Crystal & Space group & expt. & Theory & Volume [Å³/atom] \\
\hline
Ba3TaCuAs4 & P21/m & - & HSE & 30.8 \\
Ta$_{2}$O$_{5}$ & I4$_{1}$/amd & Ta2O5 (Pmmm): volume 12.73 Å³/atom (diffraction) & r²SCAN & 13.8 \\
IrO$_{2}$ & P-3m1 & IrO2 (P42/mnm): volume 10.68 Å³/atom (diffraction) & r²SCAN & 12.1 \\
CsCl-type ErAu & - & volume 22.08 Å³/atom (diffraction) & r²SCAN & 22.1 \\
CsNaB$_{2}$Se$_{6}$ & P1 & - & r2SCAN+rVV10 & 26.4 \\
KAuTe$_{2}$ & C2/m & - & r2SCAN+rVV10 & 36.1 \\
Ti4Re3Al & Im-3m & - & r²SCAN & 15.1 \\
YPaO4 & I41/amd & - & r²SCAN & 12.9 \\
BeBrCl & Pmm2 & - & r2SCAN+rVV10 & 21.6 \\
Li$_{2}$CuBr$_{2}$Cl & P3m1 & - & r2SCAN+rVV10 & 22.2 \\
Cs$_{2}$SrP$_{2}$O$_{7}$ & C2/c & volume 17.33 Å³/atom (diffraction) & r²SCAN & 17.4 \\
Na$_{2}$UTiO$_{6}$ & P2$_{1}$/c & - & r²SCAN & 12.2 \\
Ni$_{2}$AlGe & Fm-3m & - & r²SCAN & 11.9 \\
Li$_{2}$IrN & P4/mmm & - & r²SCAN & 16.2 \\
Sc$_{2}$GaO$_{3}$(BO$_{3}$) & C2/m & - & GGA-PBEsol & 11.1 \\
Ca3CuCd5 & P-3m1 & - & GGA-PBEsol & 22.9 \\